Formula	Space group	System	Method	Remark	Result	measured
tin(IV) sulfide	P42/nmc, #137	-	rVV10	-	elastic stiffness coefficient c33 28.88 GPa; elastic stiffness coefficient c44 12.83 GPa; isotropic Poisson ratio (VRH) 0.304	-
PdPt3GeSi3	R3m, #160	-	PET-OMat-S (machine-learned potential)	-	volume per atom 15.5 A^3/atom	-
CeSi2	I41/amd	-	DFT (LDA)	-	average DOS within approximately ±0.2 eV of the Fermi level 1.583 states/eV per atom	-
Ti3Mo2Cu	P4/mmm, #123	-	DFT-HSE06	-	calculated band-gap energy 0.00 eV	-
EuNi	Cmcm, #63	on the lattice of EuPd	optPBE-vdW	doubtful: the average over energy may be far from the value at the Fermi level itself, and can even change the other way	average DOS within approximately ±0.2 eV of the Fermi level 4.095 states/eV per atom	-
In2B2N3As	R3m, #160	-	DFT-r2SCAN	-	E_f -0.01 eV per atom	-
Ni8Zn	I4/mmm, #139	-1% uniaxial strain along [110]	SOGGA	-	calculated band-gap energy 0.00 eV	-
Cu3Al5	C2/m, #12	at 4 GPa	optB88-vdW	-	average DOS within approximately ±0.2 eV of the Fermi level 0.314 states/eV per atom	-
Na2SnI4	Cmmm	-	WC	without LO-TO splitting	ω_max(Γ) 184 1/cm	-
BaPbSn2O6	Amm2, #38	-	DFT-r2SCAN	doubtful	length of lattice vector c 8.208 Å	-
Ge3Bi2Te6	R3m, #160	at 4 GPa	rVV10	-	average DOS within approximately ±0.4 eV of the Fermi level 0.271 states/eV per atom	-
Ti3TaAl2C2	P3m1, #156	-	WC	-	average DOS within approximately ±0.2 eV of the Fermi level 0.371 states/eV per atom	-
In2Al4PSb5	Cm	-	MACE-MPA-0 (machine-learned potential)	without LO-TO splitting	ω_max(Γ) 381 1/cm	-
W6Cu7	R-3m, #166	+3% uniaxial strain along [1-100]	EAM (force field)	-	volume per atom 14.0 A^3/atom	-
WTaTe4	Cmm2, #35	-	r2SCAN+rVV10	-	average DOS within approximately ±0.2 eV of the Fermi level 0.488 states/eV per atom	-
Cu3Co2PtNi2	Fmmm, #69	-	PET-OMat-S (machine-learned potential)	-	Hill-averaged shear modulus G_H 69.32 GPa; VRH-averaged elastic modulus E 183.4 GPa; isotropic Poisson ratio (VRH) 0.323; polycrystalline longitudinal sound velocity 4.953 km s⁻¹; polycrystalline shear wave velocity 2.532 km s⁻¹; elastic-constant Debye temperature T_D 369.7 K	-
C20H16Br2	P-1, #2	+1.6% biaxial strain in the (001) plane	r2SCAN+D3(BJ)	doubtful	m_h* (harmonic average over directions) 5.532 m₀	-
titanium monosilicide	Cmmm, #65	+1% uniaxial strain along [001]	SG4	-	calculated band-gap energy 0.00 eV	unstrained TiSi (Pnma): band gap = 0 eV (metallic, no gap)
tin monotelluride	Pm-3m, #221	at 2 GPa	DFT-PBEsol	-	average DOS within approximately ±0.2 eV of the Fermi level 0.668 states/eV per atom; mean Fermi velocity ⟨v_F⟩ 8.708 10⁵ m/s	-
MgCuSn2	Cmcm, #63	-	DFT-r2SCAN	-	E_f 0.04 eV per atom	-
Ge3C4	C2/m, #12	-	DFT-PBEsol	-	electron band mass 0.36 m₀	-
BaCrSe3	Pm-3m, #221	-	r2SCAN+SOC	not the ground state	total magnetic moment per atom 0.57 μ_B/atom	-
gamma-zirconium monohydride	-	-	PET-MAD-S 1.6 (machine-learned potential)	-	volume per atom 13.2 A^3/atom	volume = 13.01 Å³/atom (diffraction)
BaCa3Mg4Sb4H4	I4mm, #107	-	DFT-r2SCAN	-	electron band mass 0.35 m₀	-
Ti3Fe2Pd	P4/mmm, #123	-	DFT-HSE06	-	calculated band-gap energy 0.00 eV	-
Sc2Ag	I4/mmm	-	DFT-r2SCAN	-	average DOS within approximately ±0.2 eV of the Fermi level 1.723 states/eV per atom; mean Fermi velocity ⟨v_F⟩ 2.241 10⁵ m/s	-
zirconium diselenide	R-3m, #166	on the lattice of TiSe2	MS-PBEl	-	average DOS within approximately ±0.2 eV of the Fermi level 0.174 states/eV per atom; mean Fermi velocity ⟨v_F⟩ 5.167 10⁵ m/s	-
CSe	Pnma, #62	-	r2SCAN+D3(BJ)	doubtful	m_h* (harmonic average over directions) 2.130 m₀	-
Os4Rh5	I4/mmm	-	r2SCAN+rVV10	-	E_f 0.03 eV per atom	-
potassium hexafluorotantalate	P42/mcm, #132	-	DFT-r2SCAN	-	elastic stiffness coefficient c33 29.22 GPa; elastic stiffness coefficient c44 1.40 GPa; isotropic Poisson ratio (VRH) 0.417	-
In7PBi4Sb2	R3m, #160	-	SevenNet-l3i5 (machine-learned potential)	-	Hill-averaged shear modulus G_H 10.84 GPa; VRH-averaged elastic modulus E 29.76 GPa; elastic stiffness coefficient c11 52.74 GPa; elastic stiffness coefficient c12 32.54 GPa; elastic stiffness coefficient c13 29.85 GPa; elastic stiffness coefficient c33 61.88 GPa	-
YZnGa	Imm2	-3% uniaxial strain along [001]	vdW-DF	-	average DOS within approximately ±0.2 eV of the Fermi level 0.624 states/eV per atom	-